DFT results

C6H11AuCl2S3 (space group P212121, No. 19) by DD-RSH-CAM → theoretical minimum direct band gap 6.374 eV
RuIr (space group P-3m1, No. 164), (0001)-plane biaxial strain: -2% by rev-vdW-DF2 (remark: doubtful: the average over energy may be far from the value at the Fermi level itself, and can even change the other way) → average DOS within approximately ±0.2 eV of the Fermi level 0.896 states/eV per atom
C36H32O4 (space group P-1), at 3 GPa by rVV10 → longest H–X distance (X = first-shell neighbor) 1.098 Å, dilatation ΔV/V -12.73 %
MgGeO3 (space group R3, No. 146), (0001)-plane biaxial strain: -2.4% by GGA-PBEsol → volume per atom 9.3 Å^3/atom [observed: unstrained MgGeO3 (C2/c): volume 10.88 Å³/atom (293 K, diffraction)]
GeSb2Te4 (space group R-3m, No. 166), (0001)-plane biaxial strain: +1.5% by r²SCAN (remark: doubtful) → energy relative to the unstrained structure 2.857 meV per atom
TaSSe, isolated sheet, uniaxial strain of +1% parallel to the shortest primitive vector by GGA-PBEsol (remark: without LO-TO splitting) → maximum zone-center phonon frequency (no LO-TO splitting) 362 cm-1
FeCo4Pt (space group P6/mmm, No. 191), [0001]–[11-20] shear strain: +3% by r²SCAN (remark: doubtful: the average over energy may be far from the value at the Fermi level itself, and can even change the other way) → average DOS within approximately ±0.2 eV of the Fermi level 0.729 states/eV per atom
Cs2LiMnH6 (space group P-3m1, No. 164) by DFT-LDA (remark: without LO-TO splitting) → maximum zone-center phonon frequency (no LO-TO splitting) 1628 cm-1